Calculated properties

* antimony telluroiodide (P3m1): r2SCAN+D3(BJ) calculated band gap 1.0 eV [experiment: SbTeI (phase not stated): optical gap 1.25 eV (along c, E parallel to c)]
* rock-salt SrS (Fm-3m): GGA-PBEsol calculated band gap 2.3 eV [experiment: band gap 4.1 eV]
* Ga2S3SeZn (Cm): HISS calculated band gap 3.2 eV
* Ba3O2P2Se6 (P-3m1), (0001) plane strained biaxially by -1.5%: DD-RSH-CAM+SOC calculated band gap 2.5 eV
* Ni2B (I4/mcm), +2% biaxial strain in the (001) plane, other dimensions held: WC calculated band gap 0.0 eV [experiment: unstrained Ni2B (I4/mcm): band gap 0 eV (metallic, no gap)]
* Ga3Al2P2Sb3 (R3m): HSE calculated band gap 0.8 eV
* CdIn4P4Se (R3m): RS-DDH+SOC calculated band gap 1.0 eV
* Al2Ru4TaTi (P4/mmm): GGA-PBEsol calculated band gap 0.0 eV
* rubidium tetrachloropalladate (P4/mmm): LAK calculated band gap 1.8 eV
* Hf2CN (Pmma): HSE calculated band gap 0.0 eV
* Cu4NbRh (F-43m): GGA-PBEsol calculated band gap 0.0 eV
* Ir4PtAl5 (P4/mmm): LDA calculated band gap 0.0 eV